Calculated properties

compound & symmetry & system & experiment & functional & remark & result \\
\hline
Sr2TeSe2 & I4/mmm & at 2 GPa & - & DFT-r2SCAN & - & hole effective mass (harmonic mean over directions) 0.543 m_0 \\
1T-TiSe2 & P-3m1 & at 4 GPa, started as P-3c1 & TiSe2 (P-3m1) at ambient pressure: volume 21.80 Å³/atom (diffraction) & GFN1-xTB (tight binding) & - & average volume per atom 18.3 Å3/atom \\
NbNi2Si & Fm-3m & - & - & DFT-PBEsol & - & electronic density of states near the Fermi level (within about 0.2 eV) 0.514 states/eV per atom; mean Fermi velocity ⟨v_F⟩ 4.606 10⁵ m/s; single-crystal elastic constant C11 223.3 GPa; single-crystal elastic constant C12 224.5 GPa; single-crystal elastic constant C44 27.98 GPa \\
monoclinic MgWS4 & P2/c, No. 13 & - & - & DFT-PBEsol & - & formation energy from the elements -0.65 eV/atom \\
trigonal ordered CaAuAs0.5Sb0.5 & P3m1, No. 156 & (0001) in-plane biaxial strain of +3% & - & MN15-L & - & electronic density of states near the Fermi level (within about 0.2 eV) 0.082 states/eV per atom \\
tetragonal ordered InP0.5Sb0.5 & P-4m2, No. 115 & external pressure of 1.5 GPa & - & DFT-r2SCAN & doubtful & electronic density of states near the Fermi level (within about 0.2 eV) 0.364 states/eV per atom \\
monoclinic ordered TiSi1.25Ge0.75 & Cm, No. 8 & - & - & DFT-r2SCAN & - & formation energy from the elements -0.48 eV/atom \\
orthorhombic H5NCl2 & Imm2, No. 44 & +3.6% shear, axes [010] and [001] & - & rev-vdW-DF2 & - & ΔE vs. the undeformed cell 0.155 meV per atom; tangential stress 0.091 GPa \\
cubic krypton & Fm-3m, No. 225 & external pressure of 1.5 GPa & Kr (solid) at ambient pressure: band gap 11.6 eV (ionization to conduction band bottom) & rVV10 & - & calculated E_gap 6.92 eV \\
orthorhombic VRhCoPt & Pmmm, No. 47 & - & - & DFT-PBEsol & - & lowest zone-centre optic mode frequency (negative when imaginary) 97.86 cm⁻¹ \\
LiFeSe2 & R-3m & - & - & DFT-HSE06 & - & maximum site-projected spin moment 3.913 μB \\
tetragonal V2Co & I4/mcm, No. 140 & - & - & PET-OMat-S (machine-learned potential) & - & lowest zone-centre optic mode frequency (negative when imaginary) 159.3 cm⁻¹ \\
orthorhombic SrB2S4 & Cccm, No. 66 & - & - & DFT-PBEsol & - & formation energy from the elements -1.01 eV/atom \\
orthorhombic AuCuZn2 & Pmmn, No. 59 & (001) plane strained biaxially by -2.4%, remaining dimensions unchanged & - & vdW-DF3-opt1 & - & electronic density of states near the Fermi level (within about 0.2 eV) 0.282 states/eV per atom \\
LiSbO2 & P4/nmm & - & - & DD-RSH-CAM & - & calculated minimum vertical band gap 1.815 eV; median optical excitation energy 5.157 eV \\
trigonal Na2AgF3 & P-3m1, No. 164 & - & - & DFT-HSE06 & - & average volume per atom 13.5 Å3/atom \\